Computed values

When a sheet of ZrNCl (-1.5% uniaxial strain in its plane, at right angles to a shortest lattice vector) is calculated with LDA, the theoretical band gap is 1.9 eV.
When tetragonal NbP in I41md is calculated with r2SCAN, the shear modulus (Hill average) is 114.0 GPa, the Young's modulus (Hill average) is 285.4 GPa, the elastic constant C11 is 337.6 GPa, the elastic constant C12 is 146.6 GPa, the elastic constant C13 is 123.3 GPa and the elastic constant C33 is 278.3 GPa. Measurements on NbP (I41md) find a C11 of 350 GPa (tetragonal non-centrosymmetric, single crystal, 77 K, ultrasound pulse-echo) and a C33 of 280 GPa (tetragonal, 1.8 K, ultrasound pulse-echo with density).
When zinc-blende SiGe in F-43m is calculated with PBEsol, the formation energy is 0.0 eV per atom.
We ran r2SCAN on trigonal Cd3SSeTe in P3m1 and found that its volume is 30 Å³ per atom.
When Co3NiTi2 in Amm2 is calculated with SevenNet-l3i5 (machine-learned potential) (remark: doubtful: it relaxed to a cell whose proportions differ from the given one's by over 8%), the formation energy is -0.4 eV per atom.
We ran PBEsol on tetragonal LiAlCl4 in P-42c (remark: without LO-TO splitting) and found that its highest zone-center phonon frequency is 506 cm⁻¹. In the lab, LiAlCl4 (orthorhombic oP12, defect wurtz-stannite type, Pmn21) shows a highest zone-centre phonon of 523 cm⁻¹ (powder, FT-Raman).
We ran PBE on orthorhombic AuCuCd2Pb2 in F222 (under uniaxial strain of -1.5% in the [001] direction) and found that its longest distance from Pb to its first shell of neighbours is 3.882 Å.
We ran revPBE on orthorhombic GeSiO4 in Fmmm and found that its theoretical band gap is 4.2 eV.
When monoclinic Nd2Fe3Si2 in P21/c is calculated with PBE, the lattice constant a is 7.259 Å, the lattice constant b is 5.713 Å, the lattice constant c is 12.58 Å and the β of the conventional cell is 91.00 °.
When trigonal B2NP in P3m1 (+1% strain along [1-100], no Poisson relaxation) is calculated with BLYP, the energy relative to the unstrained cell is 0.981 meV/atom and the uniaxial stress, positive in tension is 3.676 GPa.
We ran PBEsol on orthorhombic SnGeSi2O8 in Imm2 (pressure: 10 GPa) and found that its volume is 9 Å³ per atom.
We ran PW91 on a nanosheet of MoSe2 (uniaxially strained in-plane by +1.2%, normal to a shortest lattice vector) and found that its hole mass (harmonic mean over directions) is 0.651 m_e.